Compound	Space group	System	Functional	Remark	Result	lab value
Ti3VN4	Cmmm	-1.5% biaxial strain in the (001) plane	DFT (PBEsol)	-	electronic DOS in a window of about ±0.2 eV centered on the Fermi energy 0.451 states/eV per atom; total energy per atom referenced to zero strain 8.466 meV atom⁻¹; average in-plane stress (σxx + σyy)/2 (tensile > 0) -10.18 GPa	-
C28H24N2O4S4	P-1, no. 2	-	rVV10	doubtful: the cell isn't fully relaxed	computed smallest valence-to-conduction band gap at the same k-point 1.214 eV	-
MgPbS2	Pmc21	-	DFT (PBEsol)	-	electron band mass 0.57 m_e	-
NbVN2	Pmm2, no. 25	-	r2SCAN meta-GGA	-	maximum first-shell bond length around nitrogen 2.181 angstrom	-
V6RhGa	Pm-3	-	r2SCAN meta-GGA	-	lattice parameter a 4.752 angstrom; D_calc 7.403 g/cm^3; mean NN distance 2.427 angstrom; smallest first-neighbour distance of gallium 2.662 angstrom; maximum first-shell bond length around gallium 2.662 angstrom	-
ZrTiMn2Co2	Pc	-	DFT (PBEsol)	-	magnetic moment per atom 0.23 μB per atom	-
Ba4Bi2S	I4/mmm	at 3 GPa	HSE06 hybrid DFT	-	lattice parameter a 5.658 angstrom; cell parameter along the c axis 17.91 angstrom; D_calc 5.787 g/cm^3; mean NN distance 3.091 angstrom; smallest first-neighbour distance of bismuth 3.396 angstrom; maximum first-shell bond length around bismuth 4.080 angstrom	-
FePtPd2	P3m1, no. 156	keeping the FeCoPd2 lattice	r2SCAN meta-GGA	-	magnetic moment per atom 0.96 μB per atom	-
Pd2C	I4/mcm	-	PBEsol+DMFT	-	maximum dynamically screened moment of a d shell in the paramagnetic state 0.029 Bohr magnetons; maximum instantaneous local moment of a d shell 0.853 Bohr magnetons; quasiparticle mass enhancement 1/Z 1.048	-
In2Al5P3As4	R3m, no. 160	under an applied pressure of 3 GPa	PET-OMat-S (machine-learned potential)	-	atomic volume 22.9 Å^3/atom	-
TiSe5	Cmcm, no. 63	-	PET-MAD-S 1.6+D3(BJ) (machine-learned potential)	-	atomic volume 24.2 Å^3/atom	-
Mg2Ga	P-62c, no. 190	-	r2SCAN meta-GGA	-	atomic volume 19.6 Å^3/atom	volume 20.15 Å³/atom (diffraction)